scandium nitride (ScN) [P63/mmc, No. 194], optimized from the NiAs prototype; MACE-MPA-0 (machine-learned potential); modulus of rigidity (Hill average) 111.2 GPa; VRH-averaged elastic modulus E 277.7 GPa; energy relative to the rock-salt phase 347.7 meV/atom; VRH Poisson's ratio 0.249; longitudinal acoustic velocity (polycrystalline average) 9.026 km/s; polycrystalline transverse sound velocity 5.219 km/s
InGaN2 [P-4m2]; HSEsol; computed minimum direct band gap 1.369 eV [measured: In0.5Ga0.5N (alloy, wurtzite, P63mc): band gap = 1.75 eV (film, 295 K, optical absorption)]
Na2TiMoO6 [R3], +3% biaxial strain in the (0001) plane; LDA; conduction-band effective mass 0.90 m_0
NbSSe, sheet, +1.5% uniaxial strain in its plane, at right angles to a shortest lattice vector; GFN1-xTB (tight binding); mean density of states in a window of roughly ±0.2 eV centred on EF 1.536 states/eV per atom; strain energy Es 0.893 meV/atom; uniaxial stress (tension positive) 0.554 N/m
CoAgSi2 [Pmn21, No. 31]; GGA-PBE; E_form 0.04 eV atom⁻¹
Sr2ZrTiO6 [P4mm, No. 99]; AM05+U; average volume per atom 13.3 Å³/atom
CdLaYO4 [I4mm, No. 107]; SevenNet-0 (machine-learned potential); minimum optical phonon frequency ω_min at the Γ point (imaginary modes negative) -159.8 cm-1
Pd4GeSi3 [Pm, No. 6]; GGA-PBE; mean density of states in a window of roughly ±0.2 eV centred on EF 0.296 states/eV per atom
ZrAl3-type Pd3In [I4/mmm], started as I4/mmm (form 1); r²SCAN; K0 161 GPa
Sb7GaP4As4 [Pmm2], on the lattice of In7GaP4As4; GGA-PBE (remark: doubtful); mean density of states in a window of roughly ±0.4 eV centred on EF 0.476 states/eV per atom
Zr8CN7 [C2/m, No. 12], +1.2% [100] uniaxial strain; optB88-vdW; mean density of states in a window of roughly ±0.4 eV centred on EF 0.309 states/eV per atom
CaPd2Ge2 [I4/mmm]; GGA-PBE (remark: doubtful: it includes the strain energy of another functional's geometry); E_form -0.69 eV atom⁻¹
Au2Cu2In3Sn [Pmm2, No. 25]; r²SCAN; a-axis length 3.710 Å; unit-cell parameter b 4.175 Å; c lattice constant 10.14 Å; theoretical density 10.40 g/cm3; average nearest-neighbour interatomic distance 2.698 Å; shortest Cu–neighbor distance in the first coordination shell 2.649 Å
tetragonal germanium dioxide, -1% [100] uniaxial strain; GGA-PBEsol; static relative permittivity 13.8 [measured: unstrained GeO2 (P42/mnm): static permittivity = 14.5 (single crystal, in the basal plane, infrared reflectance)]
RbCsMg2F6 [P4/mmm, No. 123]; GGA-PBEsol; conduction-band effective mass 0.45 m_0
pyrite platinum diphosphide; r²SCAN; conduction-band effective mass 0.23 m_0
PbGe9 [Imm2]; GGA-PBEsol; mean density of states in a window of roughly ±0.2 eV centred on EF 0.066 states/eV per atom
CoNiTi2O6 [R3, No. 146], +2.4% [0001] uniaxial strain; GGA-PBEsol (remark: not the ground state); total magnetic moment per atom 0.50 μB per atom
manganese aluminum boride MAB phase [Cmmm, No. 65], ferromagnetic (100) planes stacked antiferromagnetically; LDA; mean density of states in a window of roughly ±0.4 eV centred on EF 0.632 states/eV per atom; spin polarisation of the electronic states near the Fermi level 7.84 %; highest spin moment of any atom 0.216 Bohr magnetons [measured: Mn2AlB2 (Cmmm): ordered moment = 0.71 μB (for Mn, 1.6 K, neutron powder diffraction)]
Ru2GeO [P-6m2, No. 187]; MACE-MPA-0 (machine-learned potential); minimum optical phonon frequency ω_min at the Γ point (imaginary modes negative) -75.22 cm-1
alpha-NaFeO2-type potassium bismuth sulfide, ordered P2/m structure with 50% unlike-atom pairs; r²SCAN; average volume per atom 27.3 Å³/atom [measured: KBiS2 (R-3m): volume = 27.18 Å³/atom (293 K, diffraction)]
Mg3Se2Te [P3m1, No. 156], (0001) in-plane biaxial strain of +0.75%; HSE; computed bandgap energy 2.59 eV
Mg3Zn3W2N8 [Pm, No. 6], (001) in-plane biaxial strain of +3%; GGA-PBEsol; longest Mg–neighbour distance in the first coordination sphere 2.158 Å; (001) out-of-plane strain -2.574 %
ScZn3Ag4 [Im-3m]; GGA-PBEsol; N(EF) 0.507 states/eV per atom
Bi4P [I4/mmm, No. 139]; r2SCAN+D3(BJ) (remark: doubtful: it includes the strain energy of another functional's geometry); E_form 0.32 eV atom⁻¹
Nb5Al2C3 [R-3m, No. 166]; GGA-PBEsol; average volume per atom 13.7 Å³/atom
MgZnSi2O6 [R3], at 6 GPa; r²SCAN; average volume per atom 8.6 Å³/atom
Sr2ScMnO5F [Pmmm, No. 47], keeping the Sr2GaMnO5F lattice; r²SCAN (remark: doubtful); mean density of states in a window of roughly ±0.2 eV centred on EF 0.050 states/eV per atom; spin polarisation of the electronic states near the Fermi level 29.54 %
lanthanum niobate (LaNbO4) [P-4m2, No. 115], P = 12 GPa; GGA-PBEsol (remark: doubtful); conduction-band effective mass 0.77 m_0
SnZnTe2 [P4mm, No. 99]; rev-vdW-DF2; minimum optical phonon frequency ω_min at the Γ point (imaginary modes negative) 34.46 cm-1
alpha-tungsten disilicide, +2.4% [110] uniaxial strain; AM05; mean density of states in a window of roughly ±0.2 eV centred on EF 0.085 states/eV per atom
LiTl2InF6 [Fm-3m, No. 225], -1% [001] uniaxial strain; GGA-PBE; strain energy Es 0.035 meV/atom; axial stress under uniaxial loading (tensile positive) -0.119 GPa